DFT results

HSE06+D3(BJ) run on Mo3S3Se2Te (Cm, No. 8), biaxial ε∥ = +1.5%, (001) plane finished: computed smallest direct gap = 1.652 eV, energy relative to the unstrained cell = 6.800 meV/atom, mean in-plane stress, positive in tension = 3.822 GPa
r2SCAN0 run on CsNaCd2P2 (P-3m1, No. 164) finished: computed smallest direct gap = 2.041 eV
hybrid DFT (HSE06) run on Ge4S2SeTe (Cm, No. 8), pressurized to 1 GPa finished: computed smallest direct gap = 0.468 eV
hybrid DFT (HSE06) run on MgTiRhIn (F-43m, No. 216) finished: computed smallest direct gap = 1.662 eV, hole mass (harmonic mean over directions) = 0.775 m_e
hybrid DFT (HSE06) run on Na6S2Se (I4/mmm, No. 139) finished: computed smallest direct gap = 3.248 eV
DFT (r2SCAN) run on ordered Mg0.375Zn0.625S (P3m1, No. 156) finished: computed smallest direct gap = 2.878 eV
hybrid DFT (HSE06) run on Li4SrAs2 (R-3m, No. 166) finished: computed smallest direct gap = 2.141 eV
GW (G₀W₀@r2SCAN) run on PdPbF6 (R-3m, No. 166) finished: computed smallest direct gap = 4.574 eV
DD-r2SCANH+SOC run on MgCd2WO6 (R3, No. 146), strained +4.5% in shear between [0001] and [11-20] finished: computed smallest direct gap = 4.754 eV
DD-RSH-CAM run on Ag2TeI6 (P-31m, No. 162) finished: computed smallest direct gap = 2.576 eV
SCAN+rVV10 run on carbon diselenide (Cmce, No. 64), pressurized to 4.5 GPa finished: computed smallest direct gap = 1.404 eV
hybrid DFT (HSE06) run on Ga2BP3 (I-4m2, No. 119), keeping the Al2BP3 lattice finished: computed smallest direct gap = 1.534 eV
r2SCAN0 run on Pb2MgSnS4 (P2/m), on the lattice of Pb2MgSnSe4 finished: computed smallest direct gap = 1.457 eV
hybrid DFT (HSE06) run on CuSi2P3 (Imm2, No. 44), pressurized to 9 GPa finished: computed smallest direct gap = 0.154 eV
hybrid DFT (HSE06) run on Mg4ZnS2Se3 (Imm2, No. 44), biaxial ε∥ = +1.5%, (001) plane finished: computed smallest direct gap = 3.578 eV
HSEsol run on beta-Ga2O3 (C2/m), -4.5% biaxial strain in the (001) plane finished: computed smallest direct gap = 4.408 eV [measured: unstrained Ga2O3 (β, C2/m): smallest direct gap = 4.9 eV (ARPES)]
PBE0+SOC run on Ba3MoO6 (C2/m) finished: computed smallest direct gap = 4.471 eV
M05 run on HgAlPSe (R3m, No. 160) finished: computed smallest direct gap = 2.608 eV
PBEsol+D3(BJ) run on bismuth sulfoiodide (P3m1, No. 156) finished: computed smallest direct gap = 1.778 eV [measured: BiSI (Pnma): smallest direct gap = 1.63 eV (room-temperature photoluminescence peak)]
DD-r2SCANH run on niobium pentoxide (C2/m, No. 12), uniaxial strain ε = -0.8% along [100] finished: computed smallest direct gap = 5.228 eV [measured: unstrained Nb2O5 (orthorhombic T-phase, Pbam): band gap = 3.42 eV (powder, UV-vis spectroscopy)]
MN15 run on Cu4Zr2Se3S3 (Cm, No. 8), biaxial ε∥ = -3%, (001) plane finished: computed smallest direct gap = 2.740 eV
hybrid DFT (HSE06) run on NaSr2InI2Br4 (P1), at 2 GPa finished: computed smallest direct gap = 3.945 eV
mBJ run on potassium cyanamide (C2/m, No. 12) finished: computed smallest direct gap = 5.709 eV
HSE06+D3 run on ordered In0.5Ga0.5Se (P3m1, No. 156), pressurized to 2 GPa finished: computed smallest direct gap = 1.276 eV
hybrid DFT (HSE06) run on Cd3TeS2 (C2, No. 5) (remark: doubtful) finished: computed smallest direct gap = 1.328 eV
M06 run on YInSTe (R3m, No. 160) finished: computed smallest direct gap = 3.324 eV
HSE06+D3(BJ) run on GaBNAs (P-6m2, No. 187), biaxial ε∥ = -1%, (0001) plane finished: computed smallest direct gap = 0.603 eV
hybrid DFT (HSE06) run on akimotoite (magnesium metasilicate) (R-3, No. 148), uniaxial strain ε = -0.75% along [1-100] finished: computed smallest direct gap = 8.319 eV [measured: unstrained MgSiO3 (enstatite, Pbca): band gap = 8.8 eV (300 K, normal-incidence specular reflectance)]
DD-PBE0 run on selenium dioxide (Ama2, No. 40) finished: computed smallest direct gap = 6.347 eV
hybrid DFT (HSE06) run on Cd4Al3GaAs4O4 (P1, No. 1) finished: computed smallest direct gap = 1.082 eV, hole mass (harmonic mean over directions) = 0.587 m_e
ωB97X run on Ga2B4As3Sb3 (P3m1, No. 156) finished: computed smallest direct gap = 5.434 eV
DFT (LDA) run on GaAl2BN4 (I-42m, No. 121), pressurized to 9 GPa finished: computed smallest direct gap = 3.071 eV